First-principles data

We ran r2SCAN with independent particles and HSE06's gap on Sr3Al3TaSi2O14 [P321] (gap: HSE06, wavelength: 470, thickness: 500) and found that its spread in the absorption edge across light polarizations is 0.13 eV, its α(470 nm) is 0.00 per μm, its maximum theoretical power conversion efficiency (PCE) of a solar absorber layer 500 nm thick is 0.0 %, its independent-particle electronic dielectric constant is 2.96 and its Abbe's number is 56.5.
We ran r2SCAN+U on the (110) surface of CsCuO [Cmcm] and found that its surface formation energy is 0.18 J m⁻².
We ran G0W0 with spin-orbit coupling on tetragonal ZnSb2O6 (zinc antimonate) [P4_2/mnm, no. 136] and found that its calculated bandgap is 3.24 eV. Experimentally, it has a band gap of 3.35 eV (powder, UV-vis diffuse reflectance).
When the (100) surface of Cr3IrN [Pm-3m] is calculated with r²SCAN, the surface formation energy is 2.02 J m⁻².
When Sc3TaRu4 [Im-3m] is calculated with r²SCAN, the incompressibility is 188 GPa.
We ran r²SCAN on B2 cobalt monoaluminide and found that its mass density is 6.27 g/cm³, its decomposition energy ΔE_d (compound minus competing phases) is -98 meV atom⁻¹, its energy of cohesion is 4.70 eV/atom and its electronic DOS g(E_F) is 0.18 per eV per atom. Experimentally, CoAl (Pm-3m) has a density of 6.14 g/cm³ (B2, from lattice parameters).
When AgCuZnSnTe4 [I-4] is calculated with r2SCAN, harmonic, the highest phonon frequency calculated with r2SCAN is 196 cm-1, the r2SCAN minimum phonon frequency ω_min over cell-doubling modes (< 0 if imaginary) is 30 cm-1, the upper edge divided by lower edge of the lowest-frequency gap in the r2SCAN phonon spectrum (set to 1 without a gap) is 1.04, the RMS displacement of Cu along one axis at 0 K (r2SCAN) is 0.0532 Å, the centroid of the Cu-projected phonon DOS calculated with r2SCAN is 124 cm-1 and the Cu-sublattice mean force constant at the r2SCAN level is 67 N/m.
We ran r²SCAN on hexagonal Hf3N [P6_322, no. 182] and found that its net magnetic moment μ is 0.00 Bohr magnetons per atom.
We ran r²SCAN on tetragonal Cu2S (dicopper sulfide) [P4_32_12, no. 96] and found that its lowest zone-centre optical mode frequency is 51 cm-1 and its highest zone-centre vibrational wavenumber excluding the longitudinal-optical (LO) shift is 324 cm-1.
We ran PBEsol, on the structure from r2SCAN+U on triclinic Gd3CuO6 [P-1, no. 2] and found that its clamped-ion dielectric permittivity within GGA-PBEsol is 6.84.
We ran r2SCAN+U on orthorhombic CaNi2(O2)(PO4)2 [Fddd, no. 70] and found that its ΔE_f is -2.03 eV/atom.
We ran r2SCAN, with independent particles on rhombohedral Sb4Te3 [R-3m, no. 166] (gap: HSE06, wavelength: 193, period: 100, width: 30, height: 150) and found that its n (film, λ = 193 nm) is 1.26 and its imaginary refractive index k of the film at 193 nm is 1.37.